crystal  symmetry  theory  result  measured
Pd₁₃Y₃B₂  P6/mmm  r2SCAN  σ_abs/V for a small spherical nanoparticle in water at λ = 400–700 nm 17 μm²/μm³; σ_abs/V for a small spherical nanoparticle in water at λ = 700–1350 nm 4.5 μm²/μm³  -
C₁₅H₁₈N₂O₄  P1̄  r2SCAN+rVV10  energy above hull (E_hull) 263 meV/atom; cohesive energy of the solid 4.76 eV/atom; D_calc 1.40 g/cm^3  -
HfCuKS₃  Cmcm  r2SCAN  r²SCAN energy gap without spin-orbit interaction 0.98 eV  band gap 1.7 eV (powder, diffuse reflectance)
Ag₃AsS₄  P4̄3n  r2SCAN  first-order pressure coefficient of the electronic gap 17.0 meV/GPa; calculated hydrostatic deformation potential of the gap (dE_g/dlnV) -0.97 eV; calculated volume deformation potential of the minimum direct band gap -0.94 eV; K 56.8 GPa  -
HgCs₂I₄  P2₁/m  r2SCAN+rVV10 shifted to the HSE06 gap  long-wavelength limit of the optical refractive index n_∞ 1.96; high-frequency relative permittivity 3.83; refractive index at 589 nm 2.06; Δn (long-wavelength limit) 0.033; Δn at 589 nm 0.078; Abbe number 9.7  -
MgMnF5  P-1  r2SCAN+U  E_form -3.2 eV/atom  -
Co₃FrO₆  C2/m  HSE06  calculated band-gap energy 2.6 eV  -
IrNiCa₂N₂  P4₂/mnm  r2SCAN  E_form -0.8 eV/atom  -
Ni4Pd2O9  P-3c1  r2SCAN+U  closest Ni–O contact distance 1.96 angstrom; closest Pd–O contact distance 2.00 angstrom  -
Al₄ZnHf  Cmmm  r2SCAN  magnitude of the Zn quadrupole coupling constant 16.9 MHz; highest Zn NQR frequency 5.04 MHz  -
In₆La₂Sr  P6/mmm  r2SCAN  La 5d PDOS per atom integrated over occupied states 2.2; centre of gravity of the occupied La 5d states with respect to the Fermi energy -1.80 eV; La 4f PDOS per atom integrated over occupied states 0.1; centre of gravity of the occupied La 4f states with respect to the Fermi energy -1.29 eV; In 5s PDOS per atom integrated over occupied states 1.1; centre of gravity of the occupied In 5s states with respect to the Fermi energy -6.02 eV  -
InSc  P4/mmm  r2SCAN  σ_abs/V for a small spherical nanoparticle in water at λ = 400–700 nm 15 μm²/μm³; σ_abs/V for a small spherical nanoparticle in water at λ = 700–1350 nm 7.4 μm²/μm³  -